| Formula | Symmetry | System | Functional | Result | experiment |
|---|---|---|---|---|---|
| ordered Cd0.5Zn0.5Se | P3m1 | uniaxial strain ε = -2% along [1-100] | PBEsol | theoretical E_gap 0.58 eV | unstrained Cd0.5Zn0.5Se (alloy, F-43m): band gap 2.1 eV (experimental value quoted from Adachi's 2009 compilation) |
| Al2PtLi | Fm-3m | - | PBEsol | min. optical phonon freq. at Γ (imag. as negative) 196.7 cm^-1 | - |